Compound  Space group  Case  Functional  Result  experimental value
Cd₄P₆ICl  C2  -1.6% biaxial strain in the (010) plane  PBE0@PBE  theoretical energy gap 2.56 eV  -
RuO2  P42/mnm  +2.4% biaxial strain in the (001) plane, other dimensions held  MACE-MPA-0 (machine-learned potential)  strain-induced change in total energy 17.33 meV atom⁻¹; mean in-plane stress (negative in compression) 10.19 GPa  -
Cr₂O₃  R3̄c  -  rigid-ion Morse (force field)  volume per atom 9.8 Å^3/atom  volume 9.65 Å³/atom (diffraction)
CuAu-ordered Ga2SbAs  P-4m2  +2.25% shear strain between [110] and [001]  DFT (LDA)  lowest ω_opt(Γ) (< 0 if imaginary) 61.40 cm⁻¹  -
InGa₂AlP₄  Pm  -  DFT-PBE  a 6.516 Å; lattice constant b 3.959 Å; lattice parameter c 6.870 Å; ρ_calc 3.796 g/cm^3; average nearest-neighbor distance ⟨d_NN⟩ 2.401 Å; ∠(a, c) of the conventional cell 90.07 degrees  -
GeSi3O8  P321  P321 order with 12% unlike pairs  SevenNet-l3i5 (machine-learned potential)  energy difference ΔE with respect to the P3 ordered configuration -4.314 meV atom⁻¹  -
TiSeTe  -  nanosheet  PBEsol+SOC  density of states N(E) averaged over approximately E_F ± 0.2 eV 0.446 states/eV per atom  -
FeCoNi₂  R3̄m  -  LDA (VWN)  theoretical energy gap 0.00 eV  -
YBa2Cu3O7  Pmmm  -  PW91  density of states N(E) averaged over approximately E_F ± 0.4 eV 0.324 states/eV per atom  -
CdZn₄SSe₄  R3m  -0.75% uniaxial strain along [0001]  PET-OMAD-S (machine-learned potential)  strain-induced change in total energy 0.385 meV atom⁻¹; σ_uniaxial (tensile > 0) -0.715 GPa  -
B2NP  P-6m2  -  DFT (LDA)  volume per atom 12.9 Å^3/atom  -
Sr₂ZrTiO₆  P4/mmm  -  SevenNet-l3i5 (machine-learned potential)  formation energy -3.15 eV per atom  -